We ran SCAN on Pd$_2$CoAl (P3m1, #156) (at 2.5 gigapascals) and found that its calculated band gap is 0.00 eV.
We ran r2SCAN+rVV10 on Si2CSn (Pmm2) and found that its calculated band gap is 0.00 eV.
When W3MoS2Te6 (Pm) is calculated with r2SCAN+D3(BJ), the calculated band gap is 0.00 eV.
When ZrTlAlAs2 (P-4m2) is calculated with GGA-PBE, the calculated band gap is 0.00 eV.
When theta-aluminum oxide is calculated with HSE, the calculated band gap is 6.48 eV. As measured, it has a band gap of 7.4 eV (θ).
We ran r²SCAN on Hf$_2$ZrSiO$_8$ (R3m, #160) (lattice fixed to that of Hf$_2$ZrTiO$_8$) and found that its calculated band gap is 2.88 eV.
We ran MS2 on Sr2BiNbO6 (Pmm2) and found that its calculated band gap is 1.43 eV.
When GePbO$_2$ (P4mm, #99) is calculated with GGA-PBE, the calculated band gap is 1.02 eV.
We ran SCAN on Zn$_2$InGa$_3$O$_8$ (R$\bar{3}$m, #166) and found that its calculated band gap is 2.53 eV.
When M'-yttrium tantalate is calculated with GW (G0W0 from PBE), the calculated band gap is 5.73 eV. Experimentally, it has an optical gap of 5.1 eV (at an unstated temperature, from absorption and luminescence, on a powder).
When Zn6SSe5 (P3m1) is calculated with vdW-DF-cx, the calculated band gap is 1.41 eV.
When alpha-silicon nitride ([0001] axis strained uniaxially by -1.2%) is calculated with HSE06@PBE, the calculated band gap is 5.95 eV. In the lab, unstrained Si3N4 (P31c) shows an optical gap of 5.6 eV (powder, diffuse reflectance edge).
We ran GGA-PBE on Ag$_2$TaNbO$_6$ (R$\bar{3}$, #148) and found that its calculated band gap is 1.52 eV.
When Bi$_3$InS$_3$Se$_3$ (R3m, #160) ((001) in-plane biaxial strain of -1%) is calculated with PBE0, the calculated band gap is 1.65 eV.
We ran PBE+SOC on Ca2Pb3Si3 (P-4m2) and found that its calculated band gap is 0.00 eV.
When ordered MoS$_{1.5}$Se$_{0.5}$ (P2$_1$/m, #11) is calculated with HSE, the calculated band gap is 1.25 eV. When MoS1.5Se0.5 (alloy, P63/mmc) is measured, the optical gap is 1.79 eV (1 layer, photoluminescence).
When YInF$_6$ (P4/mmm, #123) ((110) in-plane biaxial strain of +1.5%) is calculated with GGA-PBEsol, the calculated band gap is 4.26 eV.
When AlB$_7$N$_4$P$_4$ (Pmm2, #25) is calculated with DFT-LDA, the calculated band gap is 0.00 eV.
When In4Ga2P3As3 (Cm) is calculated with PBE+SOC, the calculated band gap is 0.28 eV.
We ran HSE06@PBE on ordered Mg$_{0.5}$Cd$_{0.5}$Te (Cm, #8) and found that its calculated band gap is 2.07 eV.
When thortveitite-type Mn2P2O7 (C2/m) (+1% biaxial strain in the (100) plane, other dimensions held) is calculated with HSE, the calculated band gap is 4.57 eV.
When B1 potassium bromide is calculated with PBE+D3(BJ)+SOC, the calculated band gap is 4.14 eV. When KBr (Fm-3m) is measured, the band gap is 7.6 eV.
We ran GGA-PBEsol on ordered Mg$_{0.75}$Zn$_{0.25}$O (P4/mmm, #123) and found that its calculated band gap is 2.55 eV.
We ran r²SCAN on ordered In$_{0.5}$Sc$_{0.5}$N (P3m1, #156) and found that its calculated band gap is 1.79 eV.
We ran BLYP on Tl2Ga2SeTe3 (Fmm2) and found that its calculated band gap is 0.59 eV.
When ordered Ge$_{0.75}$Si$_{0.25}$ (P3m1, #156) (-1.5% uniaxial deformation along [0001], cell otherwise fixed) is calculated with PW91, the calculated band gap is 0.00 eV.
We ran B3LYP on CaMnC$_2$O$_6$ (R$\bar{3}$, #148) and found that its calculated band gap is 5.26 eV.
When SnGe$_2$Si$_3$N$_8$ (C2/m, #12) ([100] axis strained uniaxially by +3.6%) is calculated with DFT-LDA, the calculated band gap is 0.94 eV.
When spinel cadmium chromium selenide (Fd$\bar{3}$m, #227) is calculated with HSE, the calculated band gap is 1.11 eV. In experiments on it, the band gap is 1.16 eV (20 K).
We ran GGA-PBEsol on Pb$_2$SrP$_2$O$_8$ (R$\bar{3}$m, #166) (lattice fixed to that of Ba$_2$SrP$_2$O$_8$) and found that its calculated band gap is 3.81 eV.
When hafnia (HfO$_2$) (Pca2$_1$, #29) is calculated with GGA-PBEsol, the calculated band gap is 4.31 eV. Experiment gives HfO2 (monoclinic, P21/c) a band gap of 6.0 eV (approximate).
When SnMgSTe (R3m, #160) ((0001) in-plane biaxial strain of -0.5%) is calculated with DFT-LDA (remark: doubtful: the gap is so narrow that the bands may be crossed or inverted), the calculated band gap is 0.04 eV.